Computed values

| Formula | Space group | System | experiment | Functional | Result |
|---|---|---|---|---|---|
| Cu8WTi7P12 (110) surface | Pm, No. 6 | - | - | r2SCAN | surface energy γ 0.96 J m⁻² |
| Bi2Cs4O5 | P-1, No. 2 | - | - | r²SCAN+rVV10 | mean atomic volume 25.7 Å³ per atom |
| ScBe3Zn3Mg2LiSe10 | Pm, No. 6 | - | - | r2SCAN | elastic shear modulus 29 GPa; E 74 GPa |
| MgIr2Al | Fm-3m | neutral Mg vacancy, Mg-rich | - | r2SCAN | E_f 3.22 eV |
| Al5Ga3O12 | C2/c, No. 15 | - | - | HSE06 | calculated band-gap energy 4.91 eV |
| HfIn | Cmcm | (001) surface | - | PBEsol | electron work function 4.03 eV |
| Sr3Sc2O5Te | P4/mmm | start: r²SCAN | - | GW (G0W0@r²SCAN) | calculated band-gap energy 4.11 eV |
| Ir2Sr (100) surface | Fd-3m, No. 227 | - | - | r2SCAN | electron work function 3.27 eV |
| Ga2MnS4 | I-4, No. 82 | - | - | r2SCAN | largest atomic magnetic moment 4.21 μ_B; net magnetization 0.00 T; E(lowest non-FM order) − E(FM) -7 meV per magnetic atom |
| olivine-type ScLiSiO4 (101) surface | - | - | - | r2SCAN | surface energy γ 1.16 J m⁻² |
| Rh9Sr3Ba2P7 | P-6, No. 174 | - | - | r2SCAN | calculated density 6.75 g cm⁻³; decomposition energy ΔE_d (compound minus competing phases) 168 meV/atom; cohesive energy 4.80 eV per atom; DOS at the Fermi level 0.49 per eV per atom |
| Al4Ga3SbAs6 (172) surface | Imm2, No. 44 | - | - | r2SCAN | surface energy γ 0.75 J m⁻² |
| wurtz-stannite FeCu2SiS4 | - | - | - | r2SCAN | magnetic moment 0.00 Bohr magnetons per atom |
| AgAsO3 (100) surface | Fd-3m, No. 227 | - | - | r2SCAN | surface energy γ 0.93 J m⁻² |
| Zn16AuGe8Si8As31 | P1, No. 1 | - | - | r²SCANh | mean atomic volume 22.0 Å³ per atom |
| ZrScC | R3, No. 146 | dilute O impurity | - | r2SCAN | solution energy of O on the C site -5.99 eV; solution energy of O on the C site at saturation 0.86 eV; ΔV per O-for-C substitution -4.2 Å^3 |
| IrSrO3 | Pnma, No. 62 | - | - | r2SCAN | elastic shear modulus 32 GPa; E 86 GPa |
| Zn4CdHg3Se8 | P-4, No. 81 | - | - | r²SCAN+rVV10 | E_f -0.59 eV per atom |
| ZnLiNaTe2 | P3m1, No. 156 | - | - | r2SCAN | mean atomic volume 26.3 Å³ per atom |
| K5As4 | P2_1/c, No. 14 | - | - | PBEsol | mean atomic volume 34.9 Å³ per atom |
| CoSiTe | Pbca, No. 61 | - | - | r²SCAN+rVV10 | compression modulus 125 GPa |
| SrTh(BO3)2 | Pmn21 | - | - | HSE06 | ε_∞ 3.23; frequency of the lowest Γ-point optical mode 53 1/cm; highest Γ-point phonon frequency including LO–TO splitting 1445 1/cm |
| Zr3Ru12AlC4 | Cmmm | - | - | r2SCAN | calculated band-gap energy 0.00 eV |
| NiMg3O4 | Cm, No. 8 | - | - | r²SCAN+U | largest atomic magnetic moment 1.67 μ_B; net magnetization 0.00 T; E(lowest non-FM order) − E(FM) -1 meV per magnetic atom |
| Sb2O5 | C2/c, No. 15 | - | - | r2SCAN | compression modulus 151 GPa |
| InPt2CaBa4 | I4/mcm, No. 140 | - | - | r2SCAN | E_f -0.67 eV per atom |
| TiCo8Se18 | R-3m, No. 166 | - | - | r²SCAN+rVV10 | mean atomic volume 18.4 Å³ per atom |
| CrSCl (001) surface | Pmmn, No. 59 | - | - | r²SCAN+rVV10 | ionization potential 6.80 eV |
| Al6Be8Mg3Ge2N16 | P-3m1, No. 164 | - | - | r2SCAN | mean atomic volume 9.1 Å³ per atom |
| Ni2Si | Pnma | - | - | r2SCAN | transport spin polarisation P_t (negative for minority spin) 0.00 %; ħω_p (minimum over directions) 4.16 eV; maximum directional plasma frequency ω_p,max 4.50 eV; resistivity–mean free path product 11.6 10⁻¹⁶ Ω m²; resistivity × electron MFP, best axis 10.5 10⁻¹⁶ Ω m²; ρλ along the worst axis 12.9 10⁻¹⁶ Ω m² |
| IrY2 | Fm-3m, No. 225 | - | - | r2SCAN | calculated density 7.88 g cm⁻³; decomposition energy ΔE_d (compound minus competing phases) 43 meV/atom; cohesive energy 5.84 eV per atom; DOS at the Fermi level 1.07 per eV per atom |
| Al2SrO4 | P2_1, No. 4 | - | band gap = 6.5 eV | G0W0@r²SCAN | quasi-particle gap from single-shot GW 7.40 eV |